Calculated properties

formula & symmetry & case & functional & remark & result & expt. \\
\hline
Sr4Rh4PbSi3 & I4mm & - & LDA & - & N(E) within ~0.4 eV of E$_{F}$ 0.556 states/eV per atom & - \\
Ni$_{2}$TiZrGe$_{2}$ & No. 160 & - & HSE06 & - & cell volume per atom 15.7 A^3/atom & - \\
ZrVI6 & P-31m & - & LDA & not the ground state & cell volume per atom 33.5 A^3/atom & - \\
TlZr$_{2}$ & No. 139 & - & optB88-vdW & - & formation enthalpy -0.07 eV/atom & - \\
In$_{2}$Pd & No. 129 & - & vdW-DF-C09 & - & N(E) within ~0.2 eV of E$_{F}$ 0.276 states/eV per atom & - \\
Zn$_{4}$MgSe$_{3}$Te$_{2}$ & No. 160 & +2% biaxial strain in the (0001) plane & PBEsol & - & ΔE vs. the undeformed cell 6.240 meV per atom; average in-plane stress (tensile positive) 1.912 GPa & - \\
Zr6Ti4CuAg & I4/mmm & - & optB86b-vdW & doubtful: it includes the strain energy of another functional's geometry & formation enthalpy -0.01 eV/atom & - \\
CuCd2GaO4 & I-42m & - & PBEsol & - & N(E) within ~0.2 eV of E$_{F}$ 0.331 states/eV per atom; near-E$_{F}$ spin polarization -59.21 %; largest local magnetic moment (spin contribution) 0.117 Bohr magnetons & - \\
Ti$_{5}$Si & No. 65 & - & PET-OMAD-S (machine-learned potential) & - & cell volume per atom 15.6 A^3/atom & - \\
YInCu & I4mm & - & PET-OMAD-S (machine-learned potential) & - & lowest zone-center optical phonon frequency (negative if imaginary) 109.1 cm^-1 & - \\
PbGeTe$_{4}$ & No. 97 & +1% biaxial strain in the (001) plane & HSE06 & - & cell volume per atom 31.1 A^3/atom & - \\
Bi2TaNbO8 & P2 & - & PBEsol & - & polycrystalline P-wave velocity 4.876 km s⁻¹; transverse elastic wave velocity in the polycrystal 2.555 km s⁻¹; Θ$_{D}$ (elastic) 360.8 K & - \\
face-centered cubic Ir & - & - & MEAM (force field) & - & cell volume per atom 14.2 A^3/atom & volume 14.15 Å³/atom (diffraction) \\
CsBaBr3 & R-3c & - & HSE06 & - & formation enthalpy -2.27 eV/atom & - \\
Zn$_{3}$Rh$_{3}$Ir$_{3}$VTa$_{2}$ & No. 44 & - & AM05 & doubtful: it includes the strain energy of another functional's geometry & formation enthalpy -0.51 eV/atom & - \\
zincblende BeS & No. 216 & -0.5% biaxial strain in the (111) plane & PBEsol & - & cell volume per atom 14.1 A^3/atom & - \\
Ca2MgTe3 & P-3m1 & - & LDA & - & calculated E$_{g}$ (direct) 2.332 eV & - \\
LaLiNCl & No. 160 & - & HSE06 & doubtful: it includes the strain energy of another functional's geometry & formation enthalpy -1.61 eV/atom & - \\
NbWO4 & Pm & - & r²SCAN+D3(BJ) & - & N(E) within ~0.4 eV of E$_{F}$ 0.399 states/eV per atom; highest zone-center phonon frequency of the computed cell 733.7 cm^-1 & - \\
Zn$_{2}$AgAu$_{2}$Ca & No. 164 & - & PBEsol+D3 & - & formation enthalpy -0.48 eV/atom & - \\
FeMg$_{2}$H$_{6}$ & No. 225 & at 5 GPa & B3LYP & - & calculated band-gap energy 4.63 eV & - \\
Zn$_{2}$ScSbO$_{6}$ & No. 146 & - & r²SCAN+D3(BJ)-ATM & without LO-TO splitting & highest optical phonon frequency at Γ 726 cm^-1 & - \\
tetragonal rutile SnO$_{2}$ & - & +0.75% biaxial strain in the (100) plane & r2SCAN & - & ΔE vs. the undeformed cell 1.110 meV per atom; average in-plane stress (tensile positive) 2.144 GPa & - \\
MgLa2GeO6 & R-3 & - & LDA+U & - & lowest zone-center optical phonon frequency (negative if imaginary) 21.18 cm^-1; mean electronic dielectric constant ε$_{∞}$ 4.756; n$_{avg}$ (long-wavelength limit, mean over directions) 2.181; optical anisotropy Δn (n$_{e}$ − n$_{o}$) -0.043 & - \\